First-principles data

Formula; Space group; System; Functional; Remark; Result; measured
C14 Laves phase NbFe2; P63/mmc; spins ferromagnetic; r2SCAN meta-GGA; -; total magnetic moment per atom 1.47 μ_B/atom; -
TiSi2-type TiGe2; -; -; DFT (PBE); -; "lattice parameter a 5.071 Å; b-axis length 8.660 Å; lattice parameter c 8.832 Å; crystal density 6.614 g/cm³; average distance from each atom to its closest neighbor 2.642 Å; min. NN distance for Ti 2.642 Å"; a = 8.611, b = 5.031, c = 8.789 Å (powder XRD, on the paper's own axes), density = 6.69 g/cm³ (TiSi2 type, X-ray)
Ba2TiSnO6; Amm2, no. 38; uniaxially strained by +2% along [001], zero transverse strain; r2SCAN meta-GGA; -; average electron effective mass 0.45 mₑ; -
Pb2MgBr6; P-3m1; -; PW91; doubtful: it includes the strain energy of another functional's geometry; ΔHf -1.10 eV per atom; -
ordered Mg0.375Zn0.625Se; Pm, no. 6; -; LAK; doubtful: it includes the strain energy of another functional's geometry; ΔHf -1.09 eV per atom; -
TiWRu2; Pmma, no. 51; in the unit cell of TiTaRu2; r2SCAN meta-GGA; -; calculated E_gap 0.00 eV; -
CoBi2Te4; R-3m, no. 166; -; rev-vdW-DF2; -; "crystal density 8.070 g/cm³; average distance from each atom to its closest neighbor 2.888 Å; lattice parameter a 4.141 Å; lattice parameter c 41.03 Å; ⟨d⟩ from the Co site to its 6 NNs 2.692 Å"; -
CuAu-ordered Al0.5In0.5As; P-4m2, no. 115; -; HSE06@PBE; -; calculated E_gap 1.40 eV; -
B2 AuCd; -; +1% biaxial strain parallel to (110); DFT (PBEsol); -; "DOS near EF (about ±0.2 eV) 0.244 states/eV per atom; Fermi velocity averaged over the Fermi surface 15.12 10⁵ m/s; strain energy Es 1.703 meV atom⁻¹; average in-plane stress (tensile positive) 1.636 GPa"; -
MoRu3; P3m1; +3% uniaxial strain along [0001]; DFT (PBE); -; volume 14.5 Å³/atom; -
ordered PtGe0.25Si0.75; R3, no. 146; in the unit cell of Ni4GeSi3; DFT (PBEsol); -; DOS near EF (about ±0.2 eV) 0.254 states/eV per atom; -
Ti2P4Te; P-6m2, no. 187; in the unit cell of Ti2P4Se; LAK; -; calculated E_gap 0.00 eV; -
NiCu3; Cmmm, no. 65; -2.4% biaxial strain parallel to (100); DFT (PBE); -; "DOS near EF (about ±0.2 eV) 0.524 states/eV per atom; Fermi velocity averaged over the Fermi surface 4.830 10⁵ m/s; strain energy Es 11.69 meV atom⁻¹; average in-plane stress (tensile positive) -6.471 GPa"; -
ReMoO6; P4/mmm, no. 123; -; PET-OMat-S (machine-learned potential); -; volume 13.8 Å³/atom; -
Cs5SeCl3; P-62m, no. 189; -; HSE06@PBE; -; calculated E_gap 1.86 eV; -
cubic sodium tungsten bronze (NaWO3); -; -; r2SCAN meta-GGA; -; volume 11.7 Å³/atom; volume = 11.41 Å³/atom (diffraction)
CoNiO2; R-3m; -0.75% uniaxial strain along [0001]; rigid-ion Morse (force field); -; volume 9.3 Å³/atom; -
perovskite-type GdRh3B; -; -1.2% strain applied along the [001] axis; DFT-LDA; -; total magnetic moment per atom 1.40 μ_B/atom; unstrained GdRh3B (cubic perovskite, Pm-3m): saturation moment per atom = 1.384 μB (powder, in a saturating field, SQUID magnetometry)
Zr2AgCuSi4; P-4m2, no. 115; -1% strain applied along the [110] axis; DFT-LDA; -; volume 15.5 Å³/atom; -
cubic Rb2KGaF6; -; -; r2SCAN meta-GGA; -; calculated minimum direct energy gap 6.959 eV; -
Heusler MnCo2Si; Fm-3m; -; AM05; -; total magnetic moment per atom 1.25 μ_B/atom; saturation moment per atom = 1.27 μB
Mg3MnV8O16; Cm; -; PBE+U; -; volume 11.3 Å³/atom; -
MnBi; P63/mmc, no. 194; biaxially strained by +2.4% in the (0001) plane, cell otherwise fixed; AM05; -; "DOS near EF (about ±0.2 eV) 0.483 states/eV per atom; Fermi velocity averaged over the Fermi surface 5.164 10⁵ m/s; spin polarisation of the electronic states near the Fermi level 0.48 %; maximum local spin moment 3.548 μB; average in-plane stress (tensile positive) 3.223 GPa"; unstrained MnBi (P63/mmc): ordered moment = 3.8 μB (powder, for Mn, 293 K, form factor extrapolated to H = 0, neutron diffraction)
ordered Mg1.5Cd1.5Sb2; P-42m, no. 111; under 3 GPa; DFT (PBEsol); -; volume 27.4 Å³/atom; -
TaPtSe2Te2; Pm, no. 6; -; DFT-LDA; doubtful: it includes the strain energy of another functional's geometry; ΔHf -0.40 eV per atom; -
Sn2GeTe3; P-3m1, no. 164; +1% strain applied along the [0001] axis; DFT (PBEsol); -; volume 29.3 Å³/atom; -
Sn4Ge7Si; P3m1, no. 156; biaxially strained by +1.6% in the (0001) plane, cell otherwise fixed; DFT-LDA; -; "DOS near EF (about ±0.4 eV) 0.143 states/eV per atom; average in-plane stress (tensile positive) 2.212 GPa"; -
HgSiN2; P-6m2, no. 187; -; vdW-DF; -; volume 15.7 Å³/atom; -
VMo2TaC4; R3m; -4.5% biaxial strain in the (10-10) plane, other dimensions held; DFT (PBE); -; calculated E_gap 0.00 eV; -
HfSiO4; Cmmm, no. 65; -3% biaxial strain parallel to (001); PET-OMAD-S (machine-learned potential); -; min. optical phonon freq. at Γ (imag. as negative) 98.99 cm-1; -
MoN; P63/mmc, no. 194; biaxially strained by -2.4% in the (0001) plane, cell otherwise fixed; TPSS; -; DOS near EF (about ±0.2 eV) 0.339 states/eV per atom; -
SrPbTi2O6; P4/mmm, no. 123; +2.4% biaxial strain parallel to (001); HSE06 hybrid DFT; -; calculated minimum direct energy gap 3.283 eV; -